Benchmark for BaCe2ZnS5 (I4/mcm)

Volume
- calculated, r2SCAN: 23.82 Å³/atom
- measured: 23.74 Å³/atom (diffraction)

Lattice constant a
- calculated, PBEsol: 7.717 Å
- measured: 7.91 Å (diffraction)

Lattice constant c
- calculated, PBEsol: 13.5 Å
- measured: 13.658 Å (diffraction)